Simulation summary

Compound, Symmetry, System, expt., Functional, Remark, Result
niobium oxytrichloride, P4_2/mnm, -, volume 23.40 Å³/atom (diffraction), rev-vdW-DF2, -, volume 22.7 Å³/atom
SnGe, P63mc, -, -, r2SCAN, -, volume 28.8 Å³/atom
BaMnPBi, I4/mmm, -1.5% uniaxial strain along [001], -, PBE, not the ground state, mean transverse strain 0.339 %
Nb3GeS4O, P-6m2, -, -, CHGNet 0.3.0 (machine-learned potential), -, volume 18.2 Å³/atom
GaIn4As2P3, I-4m2, -, -, SevenNet-0 (machine-learned potential), -, lowest optical phonon at the zone centre (negative if imaginary) 46.25 cm⁻¹
Sc2LaS4Br, P4/mmm, -, -, r2SCAN, -, elastic constant C13 34.39 GPa; elastic constant C33 78.20 GPa; elastic constant C44 7.68 GPa; Poisson's ratio (Hill average) 0.366; longitudinal speed of sound in a polycrystal 5.082 km/s; transverse speed of sound in a polycrystal 2.339 km/s
Ruddlesden-Popper strontium orthostannate, I4/mmm, "+2.4% (100) biaxial strain, out-of-plane dimension fixed", -, PBEsol, without LO-TO splitting, highest zone-center phonon 690 cm-1
lithium iron tin oxide (LiFeSnO4), C2, lattice parameters set to LiFeTiO4 values, -, PBE, -, mean distance to the nearest neighbour 1.972 Å; mean distance from the Sn site to its 6 nearest neighbours 2.020 Å
rhombohedral KNbO3, R3m, -, "KNbO3 (orthorhombic perovskite, Amm2): formation enthalpy -1336 kJ/mol, or -2.769 eV/atom (powder, 298 K, oxide melt solution calorimetry with thermochemical cycle)", PBE, -, formation energy -2.56 eV/atom
stannite copper manganese tin sulfide, -, "+2.25% (001) biaxial strain, out-of-plane dimension fixed", "unstrained Cu2MnSnS4 (stannite, I-42m): band gap 1.59 eV (direct)", PBEsol, -, theoretical band gap 0.00 eV
Ga2S2Te, I4_1md, at 2 gigapascals, -, PET-OMat-S+D3(BJ) (machine-learned potential), -, lowest optical phonon at the zone centre (negative if imaginary) 50.11 cm⁻¹
potassium arsenite, Pbcm, +2% (100) biaxial strain, -, PW91, -, theoretical smallest direct gap 3.724 eV
SnSiO4, Cmmm, -1% (010) biaxial strain, -, HSE06@PBE, -, theoretical band gap 4.31 eV
tantalum vanadium molybdenum oxide (TaVMoO8), Cm, -4.5% (100) biaxial strain, -, WC, -, theoretical band gap 0.81 eV
diphosphorus trisulfide, C2/m, -, -, PBE+D3(BJ), doubtful, shear modulus (Hill average) 25.71 GPa; Young's modulus (Hill average) 59.25 GPa; Poisson's ratio (Hill average) 0.152
ScIn2GaO6, R3, -3.6% biaxial strain in the (0001) plane, -, r²SCAN+D3(BJ), -, volume 11.1 Å³/atom
zirconium chromium nitride (ZrCrN2), P-3m1, -, -, r2SCAN, not the ground state, magnetic moment 0.62 μB/atom
AlGa2SbAs2, P3m1, -, -, PBEsol, -, formation energy -0.22 eV/atom
Ba3Pb2O7, I4/mmm, -, -, r2SCAN, -, formation energy -2.15 eV/atom
MoW3SSe7, P3m1, +2% (0001) biaxial strain, -, rev-vdW-DF2, -, "hole mass (harmonic mean over directions) 0.880 m_e; energy relative to the unstrained cell 10.85 meV/atom; mean in-plane stress, positive in tension 4.259 GPa"
SrSnS3, R3m, at 4.5 GPa, -, rev-vdW-DF2, -, lattice constant a 3.963 Å; lattice constant c 24.76 Å; density 4.474 g/cm³; mean distance to the nearest neighbour 2.713 Å; shortest distance from Sr to its first shell of neighbours 2.780 Å; longest distance from Sr to its first shell of neighbours 3.008 Å
GeC, -, "sheet, +0.8% uniaxial strain along a shortest lattice vector", -, PBEsol, -, lowest optical phonon at the zone centre (negative if imaginary) 286.4 cm⁻¹
AlB2-type scandium diboride, -, "-1.5% [1-100] uniaxial strain, lateral dimensions fixed", -, MACE-MPA-0 (machine-learned potential), -, lowest optical phonon at the zone centre (negative if imaginary) 376.0 cm⁻¹
Au3Cd, Pm-3m, -, -, PBE, without LO-TO splitting, highest zone-center phonon 132 cm-1
cadmium mercury telluride (CdHgTe2), R3m, -, -, Stillinger-Weber (force field), -, lowest optical phonon at the zone centre (negative if imaginary) 45.35 cm⁻¹
Pt4GeSi3, R3m, -, -, MACE-MPA-0 (machine-learned potential), -, volume 15.3 Å³/atom
lithium silver germanide (LiAg5Ge2), Pm, -, -, PBEsol, -, theoretical band gap 0.00 eV
Mg2HgZnO4, P4mm, P4mm order with 29% unlike pairs, -, LDA, doubtful, density of states within about 0.4 eV of the Fermi level 0.062 states/eV per atom
yttrium scandium aluminum nitride (YScAlN3), P3m1, -, -, PET-OMAD-S (machine-learned potential), without LO-TO splitting, highest zone-center phonon 675 cm-1
MoTaS2Se2, P3m1, -1.5% (0001) biaxial strain, -, PBE+D3(BJ), -, "density of states within about 0.4 eV of the Fermi level 0.363 states/eV per atom; energy relative to the unstrained cell 7.078 meV/atom; mean in-plane stress, positive in tension -3.742 GPa"
cubic spinel Rh2CuO4, -, at 9 gigapascals, -, PBE, -, magnetic moment 0.14 μB/atom
Ti2W2Se7Te, P3m1, -, -, PET-OMAD-S (machine-learned potential), doubtful: it includes the strain energy of another functional's geometry, formation energy -0.73 eV/atom